DFT results

1. Ag1 Ca1 Pd1 [Imma], with the lattice vectors of CaPdCu: optB88-vdW density of states N(E) averaged over approximately E_F ± 0.2 eV 0.301 states/eV per atom
2. Al1 Ca1 Ir2 Zr1 [I-4m2]: SOGGA11 ΔE_f -0.9 eV atom⁻¹
3. Cs1 F6 Li1 Zr1 [P312]: HSE06 calculated E_g^dir 9.162 eV, reciprocal of the direction-averaged inverse hole effective mass 2.269 m₀, G_H 9.74 GPa, Young's modulus (Voigt–Reuss–Hill average) 25.52 GPa, C11 40.42 GPa, C12 18.42 GPa
4. Au3 In1 Sn2 [P-6m2]: LDA density of states N(E) averaged over approximately E_F ± 0.2 eV 0.311 states/eV per atom
5. 4H-SiC [P63mc], -1% biaxial strain in the (11-20) plane: PBEsol mean atomic volume 10 Å3/atom; vs expt.: unstrained SiC (24-layer polytype, R3m): volume 10.37 Å³/atom (diffraction)
6. ordered Mg0.25Hg0.25Zn0.5S [R3m], ε_biax = +1.2% in the (0001) plane: PBEsol (remark: without LO-TO splitting) highest-frequency Γ mode without LO–TO splitting 370 1/cm
7. Fe4Pd5 [I4/mmm]: r2SCAN density of states N(E) averaged over approximately E_F ± 0.2 eV 0.881 states/eV per atom, spin polarisation in the vicinity of the Fermi level -70.15 %, largest atomic spin magnetic moment 3.314 μB
8. Si2GeSn [P3m1], -3% biaxial strain in the (10-10) plane, other dimensions held: WC density of states N(E) averaged over approximately E_F ± 0.2 eV 0.154 states/eV per atom, average Fermi velocity 4.385 10⁵ m/s
9. S6 Sn1 Zr2 [C2/m]: r2SCAN+D3(BJ) electron band mass 0.60 m₀
10. Au1 Ca2 Cu1 P2 [P-6m2], ε_biax = +1% in the (10-10) plane: SevenNet-0 (machine-learned potential) (remark: without LO-TO splitting) highest-frequency Γ mode without LO–TO splitting 311 1/cm
11. Ge2 Hf1 O8 Pb1 [P2/m], with the lattice vectors of HfSnGe2O8: DD-r2SCANH calculated E_gap 3.4 eV
12. Ag1 Cu6 Pt1 [P4/mmm]: HSE06 density of states N(E) averaged over approximately E_F ± 0.2 eV 0.172 states/eV per atom
13. hexagonal palladium monotelluride, uniaxial [0001] strain of -2.25%, laterally clamped: LDA density of states N(E) averaged over approximately E_F ± 0.2 eV 0.515 states/eV per atom, average Fermi velocity 5.866 10⁵ m/s
14. As5 B1 In4 [R3m]: AM05 calculated E_gap 0.0 eV
15. zircon scandium vanadate, 8 GPa: PBEsol wavenumber of the lowest-lying optical phonon at the Brillouin zone centre (negative if imaginary) 41.22 1/cm
16. ZrIrAgIn [F-43m]: r2SCAN mean atomic volume 18 Å3/atom
17. delafossite silver indium oxide [R-3m]: PET-OMat-S+D3(BJ) (machine-learned potential) (remark: without LO-TO splitting) highest-frequency Γ mode without LO–TO splitting 583 1/cm; vs expt.: highest zone-centre phonon 614 cm⁻¹ (3-layer polytype, powder, Raman)
18. Cu3 Mg5 [Cmmm]: PET-OMat-S (machine-learned potential) mean atomic volume 17 Å3/atom
19. Al1 C1 N1 Si1 [P3m1], ε_[11-20] = -1.6%, uniaxial: PBEsol on HSE06 bands with spin–orbit coupling electron mobility averaged over all directions at 300 K 511.1 cm2/V·s, longitudinal electron mobility (parallel to stress, 300 K) 462.2 cm2/V·s, mean electron mobility transverse to the applied stress at 300 K 535.6 cm2/V·s, μ_h (300 K, directional average) 144.1 cm2/V·s, hole mobility along the stress direction at 300 K 319.3 cm2/V·s
20. Sr2CaBN3 [P4/mmm]: PBEsol (remark: doubtful: two programs disagree under PBEsol) wavenumber of the lowest-lying optical phonon at the Brillouin zone centre (negative if imaginary) 30.54 1/cm
21. Ga1 Mn1 Sn1 [I4mm], with the lattice vectors of MnAlSn: r2SCAN+SOC calculated E_gap 0.5 eV
22. La3ZnCd2 [P4/mmm]: PET-MAD-S 1.6 (machine-learned potential) mean atomic volume 29 Å3/atom
23. K4 O6 S1 Se1 [P3m1], ε_biax = -2% in the (0001) plane: PBEsol (remark: without LO-TO splitting) highest-frequency Γ mode without LO–TO splitting 948 1/cm
24. YbCo2 [Fd-3m], +1% biaxial strain in the (001) plane: r2SCAN wavenumber of the lowest-lying optical phonon at the Brillouin zone centre (negative if imaginary) 116.2 1/cm
25. Al2C [P63/mmc]: SCAN+rVV10 calculated E_gap 0.0 eV
26. Mo4 V1 [R-3m]: HSE06 bulk modulus B 276 GPa
27. ordered K0.5Na0.5ZnSb [P-3m1]: SOGGA (remark: doubtful) average ε_∞ 14.02, isotropically averaged refractive index n(λ → ∞) 3.745
28. Au2 Rh1 Sc1 [P4/mmm], uniaxial [110] strain of +3%, laterally clamped: LDA density of states N(E) averaged over approximately E_F ± 0.2 eV 0.131 states/eV per atom, strain-induced change in total energy 10.01 meV atom⁻¹, uniaxial stress (tension positive) 6.765 GPa
29. ordered SnS0.125Se0.375Te0.5 [R-3m]: rev-vdW-DF2 ΔE_f -0.4 eV atom⁻¹
30. Pt3 Sn2 Sr1 [P6/mmm]: HSE06 ΔE_f -0.8 eV atom⁻¹
31. ordered CsNa0.5Li0.5Te [P-4m2]: PBEsol calculated E_gap 2.2 eV
32. Sn2Mo2SSe7 [P3m1], on the lattice of Ti2Mo2SSe7: r2SCAN+SOC calculated E_gap 0.0 eV